First-principles data

1. La4Co2Sn5 (Amm2): r2SCAN ρ 6.68 g/cm^3, energy relative to the most stable decomposition products 170 meV per atom, cohesive energy per atom 4.32 eV/atom, DOS at the Fermi level 0.59 per eV per atom
2. Al4FeSc2Si2 (I4/mmm), (001) surface: r2SCAN H adsorption energy (r2SCAN) 0.378 eV, r²SCAN adsorption energy of CO -0.79 eV, atomic hydrogen adsorption energy minus CO adsorption energy from the r²SCAN meta-GGA 1.16 eV
3. tuite (tricalcium phosphate), (0001) surface: r2SCAN+rVV10 (remark: about 3.2 eV more on a face of like energy) semi-local DFT electron affinity (EA) -1.48 eV, VBM depth below vacuum (semi-local functional) 4.84 eV
4. MgCdZn2S4 (Pc): r2SCAN net magnetization 0.00 μB per atom
5. Pd3Se (Cmcm), (111) surface, slab: large: r2SCAN r²SCAN adsorption energy of OH 0.46 eV, r²SCAN adsorption energy of OOH 3.62 eV, r2SCAN adsorption energy difference (OH minus OOH) -3.158 eV
6. AgCdCuSiTe4 (I-4): HSE06 with spin-orbit coupling where it matters, at 300 K HSE06 hole DOS mass 0.59 m₀
7. Mg3NiO4 (Pm-3m): r2SCANh calculated band gap 4.52 eV
8. Cu2As (P4/nmm), (001) surface, slab: large: the study of adsorption in BEEF-vdW (on RPBE's structures) BEEF-vdW error estimate for E_ads(H) 0.56 eV, BEEF-vdW error estimate for E_ads(O) 0.43 eV, σ_BEEF-vdW(ΔE_ads(H) − ΔE_ads(O)) 0.20 eV
9. Mg5Pr (P6/mmm), H interstitial: revTPSS (remark: 4f moments left out) change in total magnetic moment of the cell on adding one H atom 0.00 Bohr magnetons
10. Ba3Cr4O32P8Y (C2): r2SCAN+U (remark: the magnetic order is undecided) net magnetization 0.19 μB per atom
11. wolframite-type magnesium tungstate (P2/c): r2SCAN+U mean linear CTE at 300 K (r2SCAN+U, full QHA) 7.8 ppm/K, percentage of the positive CTE contribution offset by negative-Grüneisen modes at 300 K (r2SCAN+U) 0.00 %; vs experiment: linear thermal expansion coefficient = 8.26 10⁻⁶/K (along b, 303 to 873 K, high-temperature powder XRD)
12. AsSc4Te3 (P63/mmc), (10-10) surface: r2SCAN r2SCAN molecular adsorption energy of H2O -1.04 eV